Simulation summary

1. ordered Zn0.25Cd0.75Se in #215: PBE0 computed band gap 2.06 eV
2. Ba2TiTaO6 in #123, neutral titanium self-interstitial (Ti_i), 30 atoms per supercell: DFT-PBEsol N(E) within ~0.4 eV of EF 0.307 states/eV per atom
3. ordered In0.5Ga0.5Se in #186, two-dimensional (2D) nanosheet, 4-layer: HSE06@PBE (remark: doubtful) valence band maximum below the vacuum level 5.41 eV
4. rocksalt YSb in #225: revPBE N(E) within ~0.2 eV of EF 0.142 states/eV per atom
5. Ge2Si5C in I-4: HSE06@PBE computed minimum vertical band gap 0.839 eV
6. ordered Sc0.75In0.25N in #166: DFT-PBE computed band gap 0.65 eV
7. LiSrTiH6 in #216, cadmium-on-lithium substitution (Cd_Li), 1/4 substitution: r²SCAN+rVV10 total spin magnetic moment of the cell 5 μB, largest single-site spin moment (m_max) 0.694 μB
8. bulk Janus 3R-MoSSe: LDA (VWN) computed band gap 0.60 eV; vs measured: MoSSe (Janus 1H monolayer, P3m1): optical gap 1.75 eV (monolayer, 77 K, photoluminescence)